Simulation summary

Compound	Space group	System	Method	Result	expt.
AsMgRb	P4/nmm	lattice fixed to that of RbMgP	CAM-B3LYP	calculated smallest direct gap 4.752 eV	-
SrCaSeTe	R3m	-	M08-SO	calculated smallest direct gap 4.745 eV	-
AlIn3NP3	Cm	+3.6% shear strain between [100] and [010]	PBE0	calculated smallest direct gap 1.095 eV; energy relative to the unstrained cell 2.883 meV/atom; shear stress 1.213 GPa	-
BaMgBiH	P3m1	-	HSE06	calculated smallest direct gap 2.247 eV	-
PbHg3ZnS5	R3m	-	HSE12s+SOC	calculated smallest direct gap 0.919 eV	-
germanium carbide	P63mc	lattice fixed to that of SiC	HSE06	calculated smallest direct gap 4.948 eV	-
AsGaIn3P3	Pm	under 6 GPa	N12-SX	calculated smallest direct gap 1.864 eV	-
In2O6Zn3	R3m	-	HSE06	calculated smallest direct gap 2.227 eV	In2O6Zn3 (lamellar, wurtzite-type ZnO slabs interspersed with InO3 lamella, R-3m): band gap = 2.6 eV
Ba4BiOP	I4mm	sheared by +0.75% between the [100] and [001] axes	HSEsol	calculated smallest direct gap 1.027 eV; energy relative to the unstrained cell 0.102 meV/atom; shear stress 0.128 GPa	-
MgZn5Te6	P3m1	-1.6% biaxial strain in the (10-10) plane	HSE06	calculated smallest direct gap 2.285 eV	-
CdMgP4Si2	I-4	biaxially strained by -2.4% in the (001) plane	HSE06	calculated smallest direct gap 2.367 eV; energy relative to the unstrained cell 8.055 meV/atom; mean in-plane stress, positive in tension -2.628 GPa	-
cubic caesium cadmium chloride	-	biaxially strained by +4.5% in the (001) plane	BLYP	calculated smallest direct gap 1.478 eV	unstrained CsCdCl3 (P63/mmc): optical gap = 4.75 eV (optical absorption)
Ag2Cl6Zr	R-3	biaxially strained by -1% in the (0001) plane	rVV10	calculated smallest direct gap 2.626 eV	-
GaAlBAs3	P3m1	+3% biaxial strain in the (0001) plane, other dimensions held	SCAN	calculated smallest direct gap 0.302 eV	-
AgGaS4Zn2	I-42m	-	DD-r²SCANH	calculated smallest direct gap 3.181 eV	-
Al3B2As5	I-4m2	-	DD-r²SCANH	calculated smallest direct gap 1.371 eV	-